DFT results

MgHgBeS$_3$ (Imm2, #44) (-4.5% biaxial strain in (001), no Poisson relaxation) was studied in DFT (r2SCAN) (remark: without LO-TO splitting), where its top optical phonon equals 588 cm⁻¹.

Ag2ZnGeTe2Se2 (P1) was studied in DFT (r2SCAN) (remark: without LO-TO splitting), where its top optical phonon equals 248 cm⁻¹.

Within DFT (r2SCAN), TaPt (Amm2) (remark: without LO-TO splitting) is found to have a top optical phonon of 173 cm⁻¹.

Rb2Ga2SiGe (P-6m2) (+2% biaxial strain in the (0001) plane) was studied in BEEF-vdW (remark: without LO-TO splitting), where its top optical phonon equals 281 cm⁻¹.

CaCo$_2$As$_2$ (P-3m1, #164) was studied in hybrid DFT (HSE06) (remark: without LO-TO splitting), where its top optical phonon equals 295 cm⁻¹.

La$_2$NiSb (Amm2, #38) (in the unit cell of Sc$_2$NiSb) was studied in MACE-MPA-0 (machine-learned potential) (remark: without LO-TO splitting), where its top optical phonon equals 292 cm⁻¹.

Within DFT (LDA), BeCN$_2$ (I-4m2, #119) (remark: without LO-TO splitting) is found to have a top optical phonon of 2193 cm⁻¹.

BaHfN$_2$ (P4/nmm, #129) was studied in DFT (PBEsol) (remark: without LO-TO splitting), where its top optical phonon equals 712 cm⁻¹.

Nb$_3$Au (Pm-3n, #223) was studied in DFT (PBEsol) (remark: without LO-TO splitting), where its top optical phonon equals 235 cm⁻¹.

Within PET-OMat-S (machine-learned potential), MgAg2Al2 (C2/m) (at 1.5 GPa) (remark: without LO-TO splitting) is found to have a top optical phonon of 348 cm⁻¹.

Within DFT (r2SCAN), Zr$_4$AgGa (I422, #97) (uniaxially strained by -0.8% along [100]) (remark: without LO-TO splitting) is found to have a top optical phonon of 254 cm⁻¹.

Within PET-OMAD-S (machine-learned potential), LiRhPdZn (F-43m, #216) (remark: without LO-TO splitting) is found to have a top optical phonon of 410 cm⁻¹.

Within DFT (r2SCAN), HfZr$_2$SiO$_8$ (I-42m, #121) (under 5 GPa) (remark: without LO-TO splitting) is found to have a top optical phonon of 868 cm⁻¹.

K2TeBr4 (I4/mmm) was studied in DFT (r2SCAN) (remark: without LO-TO splitting), where its top optical phonon equals 160 cm⁻¹.

Zn$_6$Te$_5$S (Cm, #8) (+2% biaxial strain in (001), no Poisson relaxation) was studied in r²SCAN+D3(BJ) (remark: without LO-TO splitting), where its top optical phonon equals 264 cm⁻¹.

BaAu$_2$P$_4$ (Fddd, #70) ((010) in-plane biaxial strain of -1%) was studied in DFT (r2SCAN) (remark: without LO-TO splitting), where its top optical phonon equals 455 cm⁻¹.

BaCaPF (P4/nmm, #129) was studied in BEEF-vdW (remark: without LO-TO splitting), where its top optical phonon equals 298 cm⁻¹.

InAl3SbAs3 (P3m1) was studied in DFT (r2SCAN) (remark: without LO-TO splitting), where its top optical phonon equals 373 cm⁻¹.

zinc blende ZnO (uniaxially strained by +2.4% along [001]) was studied in hybrid DFT (HSE06) (remark: without LO-TO splitting), where its top optical phonon equals 395 cm⁻¹. Experiment gives ZnO (P63mc) a highest zone-centre phonon of 552 cm⁻¹ (the silent B1 mode, at 10 K, by inelastic neutron scattering, on a single crystal).

HfNb3Ti2N6 (P3m1) was studied in PET-OMAD-S (machine-learned potential) (remark: without LO-TO splitting), where its top optical phonon equals 676 cm⁻¹.

Within hybrid DFT (HSE06), CrSi2-type TaGe$_2$ (under 10 GPa) (remark: without LO-TO splitting) is found to have a top optical phonon of 277 cm⁻¹.

Within hybrid DFT (HSE06), Zr$_2$Co (I4/mcm, #140) (remark: without LO-TO splitting) is found to have a top optical phonon of 212 cm⁻¹.

SrSn$_2$ (P-3m1, #164) was studied in PET-MAD-S 1.6 (machine-learned potential) (remark: without LO-TO splitting), where its top optical phonon equals 163 cm⁻¹.

rutile SnO2 (P42/mnm) (+1.6% uniaxial strain along [110], other dimensions held) was studied in DFT (PBEsol) (remark: without LO-TO splitting), where its top optical phonon equals 716 cm⁻¹. In the lab, unstrained SnO2 (rutile (cassiterite), P42/mnm) shows a highest zone-centre phonon of 773 cm⁻¹ (Raman).

Within DFT (PBEsol), Cd3PbSSe2Te (Cm, no. 8) (remark: without LO-TO splitting) is found to have a top optical phonon of 261 cm⁻¹.

Within DFT (PBEsol), TaVCu$_6$Zn$_4$ (I4/mmm, #139) (under 15 GPa) (remark: without LO-TO splitting) is found to have a top optical phonon of 318 cm⁻¹.

TiO (P-62m) was studied in hybrid DFT (HSE06) (remark: without LO-TO splitting), where its top optical phonon equals 605 cm⁻¹.

Within DFT (LDA), Bi4Sb2S3 (P-3m1) (remark: without LO-TO splitting) is found to have a top optical phonon of 221 cm⁻¹.

Within DFT (PBEsol), YVO$_4$ (I4$_1$/amd, #141) (strained +1.5% in shear between [001] and [100]) (remark: without LO-TO splitting) is found to have a top optical phonon of 901 cm⁻¹. In the lab, unstrained YVO4 (I41/amd) shows a highest zone-centre phonon of 892 cm⁻¹ (Raman scattering).

CuZnBi (F-43m, #216) was studied in hybrid DFT (HSE06) (remark: without LO-TO splitting), where its top optical phonon equals 149 cm⁻¹.

Hf$_2$Pb (Cmcm, #63) (in the unit cell of Ti$_2$Pb) was studied in DFT (r2SCAN) (remark: without LO-TO splitting), where its top optical phonon equals 205 cm⁻¹.

YZrIr$_2$Al (I-4m2, #119) (+2.4% strain along [001], no Poisson relaxation) was studied in DFT (r2SCAN) (remark: without LO-TO splitting), where its top optical phonon equals 331 cm⁻¹.